First-principles data

HSE06+D3(BJ) predicts that Zr4P2Se3S in Pm (-0.75% uniaxial strain along [100]) has a calculated VBM–CBM gap of 0.00 eV.

QSGW predicts that YScO3 in Imma has a calculated VBM–CBM gap of 6.54 eV. In the lab, YScO3 (amorphous) shows a band gap of 6.0 eV (film).

GW (G0W0@HSE06) predicts that InCdGaF6 in P312 has a calculated VBM–CBM gap of 5.92 eV.

HSE gives Hf2NiSn3 in R-3m a calculated VBM–CBM gap of 0.00 eV.

DSH predicts that CaTi2O5 in Pmmn has a calculated VBM–CBM gap of 6.46 eV.

HSE gives IrPtCu2 in P4mm a calculated VBM–CBM gap of 0.00 eV.

HSE gives NaIn3P2Te2 in P-4m2 (on the lattice of AgIn3P2Te2) a calculated VBM–CBM gap of 1.55 eV.

vdW-DF-C09 predicts that InGaN2 in R-3m (at 6 GPa) has a calculated VBM–CBM gap of 0.43 eV. In experiments on In0.5Ga0.5N (alloy, wurtzite, P63mc), the band gap is 1.75 eV (film, 295 K, optical absorption).

DD-r2SCANH predicts that Sr2H3Br in P-3m1 has a calculated VBM–CBM gap of 4.03 eV.

BLYP gives WRuN in C2/m a calculated VBM–CBM gap of 0.00 eV.

M05 predicts that NaLi2Ac3Sb3H3 in R3 has a calculated VBM–CBM gap of 1.81 eV.

optPBE-vdW gives C2HgN2S2 in C2/m (at 0.5 GPa) a calculated VBM–CBM gap of 2.06 eV.